Computed values

At the PBEsol+D3 level, a freestanding sheet of monoclinic BiSbS₃ (#8) (1 layer) shows an electron affinity χ of 4.93 eV.
At the PET-OMAD-S (machine-learned potential) level, triclinic Mg₄SnGeSi₂N₈ (#1) shows an E_f of -0.93 eV atom⁻¹.
According to PBE+D3, a neutral aluminum monovacancy (site 1 of 3) in rhombohedral ordered In₀.₅Al₁.₅O₃ (#146) (40-atom cell) has a total spin magnetic moment of the cell of 3 Bohr magnetons and a largest local spin magnetic moment μ_spin of 0.355 Bohr magnetons.
According to PET-OMat-S (machine-learned potential), the (100) surface of LuNi2B2C (I4/mmm) (3.4 Å film) has a specific surface energy of 2.06 J/m².
According to PBE+D4, orthorhombic Ga₂NP(100) surface (#31) (7.0 Å film) has an electron affinity χ of 3.66 eV.
At the bond-order (force field) level, wurtzite CdTe (P63mc) shows a V/N of 34.1 Å³/atom. Measurements on CdTe (F-43m) find a volume of 34.01 Å³/atom (diffraction).
At the PBEsol level, monoclinic KAg₃Se₂ (#12) shows an a of 16.26 Å, a lattice parameter b of 4.294 Å, a c-axis lattice parameter of 8.692 Å, a calculated density of 6.274 g/cc, a nearest-neighbor distance averaged over all atoms of 2.723 Å and a β (conventional cell) of 114.8 degrees. When it is measured, a = 16.61, b = 4.384, c = 8.759 Å (crystal structure determination, on the paper's own axes).
At the PBEsol level, a neutral cadmium monovacancy in rhombohedral Cd₂NF (#166) (28-atom cell, from the pure elements) shows an E_form of 1.29 eV.
At the optB88-vdW level, the (010) surface of WMoC (Pna21) (9.1 Å film) shows a mean density of states in a window of roughly ±0.2 eV centred on E_F of 0.603 states/eV per atom.
According to PBEsol, monoclinic Li₂MnO₂F (#9) has an a of 5.061 Å, a lattice parameter b of 8.743 Å, a c-axis lattice parameter of 5.053 Å, a calculated density of 3.799 g/cc, a nearest-neighbor distance averaged over all atoms of 1.936 Å and a β (conventional cell) of 110.5 degrees.
At the MACE-MPA-0 (machine-learned potential) level, a germanium substitutional on aluminum (site 2 of 3) in trigonal In₃Al₃PAs₅ (#156) (1 in 9) shows a ΔE_sub of 1.33 eV.
At the HSE06 level, neutral interstitial hafnium in trigonal Hf₄ZrTi₃S₁₆ (#164) (24-atom cell) (remark: doubtful) shows a total spin magnetic moment of the cell of 0.494 Bohr magnetons and a largest local spin magnetic moment μ_spin of 0.048 Bohr magnetons.
At the PBE level, orthorhombic TaMoIr₂Si₂ (#26) shows a mean density of states in a window of roughly ±0.4 eV centred on E_F of 0.485 states/eV per atom, a spin polarization near E_F of 1.21 % and a largest local spin magnetic moment μ_spin of 0.409 Bohr magnetons.
At the r2SCAN level, a bismuth substitutional on lead in orthorhombic thallium lead iodide (#63) (1 in 6) shows a computed max. energy gap near E_F of 2.053 eV and a computed electronic gap between occupied and empty levels of 0.000 eV. Experimentally, undoped TlPbI3 (Cmcm) has a band gap of 2.3 eV (indirect).
According to vdW-DF-C09, AgCuS (Cmcm) has a computed minimum direct energy gap of 0.408 eV. As measured, AgCuS (room-temperature orthorhombic (beta), Cmc21) has a band gap of 1.25 eV (powder, 300 K, diffuse reflectance).
At the revPBE+D3(BJ) level, orthorhombic ordered Ge₀.₅Si₀.₅O₂(100) surface (#31) (5.6 Å film) (remark: doubtful: it includes the strain energy of another functional's geometry) shows a specific surface energy of 1.37 J/m².
According to rev-vdW-DF2, neutral antisite sulfur on the titanium sublattice in hexagonal TiMoS₄ (#187) (24-atom cell) has a mean radial shift ⟨Δr⟩ of the defect's first neighbours (negative if inward) of -0.044 Å and a maximum host-atom displacement of 0.449 Å.
At the LDA level, cubic barium titanate (#221) shows a bulk elastic modulus of 194 GPa. Measurements on it find a bulk modulus of 200 GPa (cubic perovskite).
According to PBE, monoclinic ordered Ta₀.₅Nb₀.₅Al₃(010) surface (#12) (3.9 Å film) has a nearest-neighbor distance averaged over all atoms of 2.659 Å, a vertical distance between the film's topmost and bottommost nuclei of 2.041 Å and a smallest interatomic separation of 2.639 Å.
At the PBE level, a neutral Ge vacancy (site 3 of 9) in Ge3Si (Cm) (36-atom cell) shows a mean radial shift ⟨Δr⟩ of the defect's first neighbours (negative if inward) of -0.210 Å and a maximum host-atom displacement of 0.366 Å.
According to PBEsol, cubic NiPdSi(110) surface (#216) (7.8 Å film) has a vacuum work function of 4.87 eV.
At the PET-MAD-S 1.6 (machine-learned potential) level, cubic ordered Sn₀.₂₅Ge₀.₇₅Te (#221) shows an E_f of -0.06 eV atom⁻¹.
At the LDA (VWN) level, orthorhombic TaNb₂(001) surface (#69) (7.0 Å film) shows a mean density of states in a window of roughly ±0.2 eV centred on E_F of 1.224 states/eV per atom.
According to PBE, the (11-20) surface of YLuO3 (P3m1) (5.5 Å film) has an electron affinity χ of 1.75 eV.